DFT results

| compound | space group | case | experiment | functional | V/N [Å^3/atom] |
|---|---|---|---|---|---|
| Ti₅Te₈ | C2/m | NSP calculation | - | DFT-r2SCAN | 26.1 |
| Cu₂ZnSiTe₃S | Cm | - | - | r2SCAN+rVV10 | 23.8 |
| InNbO4 | P2/c | - | volume = 11.96 Å³/atom (diffraction) | r2SCAN+rVV10 | 12.0 |
| Nb3S2 | I4/mmm | - | - | DFT-r2SCAN | 18.1 |
| Zr₃Ge | P4₂/n | - | - | r2SCAN+rVV10 | 20.9 |
| Ag8Cu8Zn8Sn7IrSe32 | C2 | - | - | r2SCAN+rVV10 | 24.0 |
| Ta₆₃SbN₆₄ | Fm-3m | - | - | DFT-r2SCAN | 10.8 |
| Hf₃ZrN₂ | Pm | - | - | DFT-r2SCAN | 15.5 |
| MgCdTeS | P3m1 | - | - | r2SCAN+rVV10 | 28.4 |
| Cd₂SiO₄ | Pnma | - | - | r2SCAN+rVV10 | 15.2 |
| CaAl2Si2-type BaMg₂As₂ | P-3m1 | - | - | DFT-r2SCAN | 27.0 |
| GaVO4 | Cmcm | - | - | r2SCAN+U | 11.5 |
| trirutile CrTa₂O₆ | P4₂/mnm | - | volume = 11.64 Å³/atom (diffraction) | r2SCAN+rVV10 | 11.1 |
| MgHgZn₂Se₄ | I-4 | - | - | DFT-r2SCAN | 25.1 |
| Mg₂GaPN₄ | Pc | - | - | DFT-r2SCAN | 11.0 |
| La2Co | C2/m | - | - | DFT-r2SCAN | 28.6 |